Calculations on trigonal Cd5Zn3S7Se (space group P3m1) with PET-OMat-S (machine-learned potential) (remark: without LO-TO splitting) yield a highest optical phonon frequency at Γ of 310 cm^-1.
With SCAN, we obtain for rhombohedral Ag2AlBZrO6 (space group R3m) an electron band mass of 0.37 m0.
Calculations on cubic zinc silicate (Zn2SiO4) (space group Fd-3m) with DFT-PBEsol yield a theoretical min. direct gap of 2.500 eV. In the lab, Zn2SiO4 (willemite, R-3) shows a band gap of 5.4 eV.
Calculations on trigonal scandium yttrium nitride ScYN2 (space group P3m1) with GW (G0W0@PBE) yield a theoretical band gap E_g of 2.22 eV.
Calculations on trigonal sulfur (S) (space group P3121) with PBE+D3(BJ) yield a theoretical min. direct gap of 1.944 eV.
Calculations on ScSbTe3 (space group P3m1) with PET-OMAD-S+D3(BJ) (machine-learned potential) yield an elastic stiffness coefficient c11 of 42.18 GPa, an elastic stiffness coefficient c12 of 18.25 GPa, an elastic stiffness coefficient c13 of 23.80 GPa, an elastic stiffness coefficient c33 of 64.93 GPa and an elastic stiffness coefficient c44 of -30.18 GPa.
Calculations on trigonal tin rhenium sulfide SnReS4 (space group P3m1) with DFT-PBE yield a magnetic moment per atom of 0.14 μB per atom.
Calculations on orthorhombic AuHO (space group Aem2) (-1.6% (100) biaxial strain) with PBE+D3(BJ) (remark: doubtful: the gap is so narrow that the bands may be inverted) yield an electron band mass of 0.67 m0.
With DFT-PBEsol, we obtain for rhombohedral silver vanadium phosphide AgVP2 (space group R-3m) an enthalpy of formation of -0.23 eV/atom.
Calculations on monoclinic CdMnSeTe (space group Cm) (uniaxially strained by +0.75% along [100]) with DFT-PBEsol yield a theoretical band gap E_g of 0.37 eV.
With CHGNet 0.3.0 (machine-learned potential), we obtain for monoclinic FeZnSSe (space group Cm) (+0.8% (001) biaxial strain) (remark: doubtful) a V/N of 21.8 Å^3/atom.
With PBE0, we obtain for orthorhombic SiGe7 (space group Pmm2) (+2% biaxial strain in (100), no Poisson relaxation) (remark: doubtful: the run may have ended in a false, metastable or unconverged electronic or spin state) a theoretical band gap E_g of 0.50 eV.
With HSE06@PBE, we obtain for BN (space group P-6m2) (-0.5% uniaxial strain along [11-20]) a theoretical band gap E_g of 5.67 eV. Measurements on unstrained BN (P-6m2) find an optical gap of 6.04 eV (deep-UV cryogenic micro-photoluminescence of the exciton).
Calculations on rhombohedral indium manganese bromide InMnBr3 (space group R3m) with LAK (remark: not the ground state; doubtful) yield a directional harmonic mean hole mass ⟨1/m_h*⟩⁻¹ of 0.491 m0.
Calculations on LiC (space group Immm) (+1.5% biaxial strain in the (001) plane) with DFT-PBEsol yield a cell length a of 3.642 Å, a b-axis length of 4.904 Å, a lattice constant c of 5.311 Å, a crystallographic density D_x of 1.327 g/cc, a mean NN distance of 1.740 Å and a shortest bond length from Li to its first coordination sphere of 2.220 Å. Experimentally, LiC (Immm) has a = 3.656, b = 4.834, c = 5.442 Å (single crystal, powder X-ray diffraction, on the paper's own axes). Experimentally, unstrained LiC (orthorhombic, Immm) has a density of 1.3 g/cm³.
With MACE-MPA-0 (machine-learned potential), we obtain for BaSnO2S (space group P4/mmm) a shear modulus (VRH average) of 47.80 GPa, a polycrystalline Young's modulus (Hill) of 117.3 GPa, an elastic stiffness coefficient c11 of 156.6 GPa, an elastic stiffness coefficient c12 of 77.92 GPa, an elastic stiffness coefficient c13 of 26.90 GPa and an elastic stiffness coefficient c33 of 102.2 GPa.